Hf2WMoN4 [C2/m], at 3 GPa by r2SCAN => volume 10.8 Å³ per atom
t-HfO2 by revPBE => volume 11.6 Å³ per atom [experiment: HfO2 (P21/c): volume 11.53 Å³/atom (diffraction)]
TiNiZn2 [Fm-3m] by PBEsol => volume 13.0 Å³ per atom
BP [Fmm2, No. 42] by LDA => volume 15.9 Å³ per atom [experiment: BP (F-43m): volume 11.68 Å³/atom (diffraction)]
Al6N5P [P3m1, No. 156], +1% biaxial strain in the (0001) plane by PET-MAD-S 1.6 (machine-learned potential) => volume 11.8 Å³ per atom
VSnS4 [P2/m, No. 10], +1.5% biaxial strain in the (100) plane by PBE+D3(BJ) => volume 19.8 Å³ per atom
hexagonal TiB2, -3% biaxial strain in the (11-20) plane by PBEsol => volume 8.0 Å³ per atom [experiment: unstrained TiB2 (P6/mmm): volume 8.59 Å³/atom (diffraction)]
CoNiRuAl [I-4m2, No. 119] by PBEsol => volume 11.9 Å³ per atom
cubic SrRuO3 [Pm-3m] by LDA (remark: doubtful) => volume 11.6 Å³ per atom [experiment: SrRuO3 (Pnma): volume 12.08 Å³/atom (diffraction)]
SnSi5C4Ge2 [P3m1, No. 156], -1.5% biaxial strain in the (10-10) plane by GFN1-xTB (tight binding) => volume 14.8 Å³ per atom
Ge3Sn3N8 [R-3m, No. 166] by PBEsol => volume 11.6 Å³ per atom
CoSb6Te2 [P-62m, No. 189], at 2 GPa by MACE-MPA-0 (machine-learned potential) => volume 26.0 Å³ per atom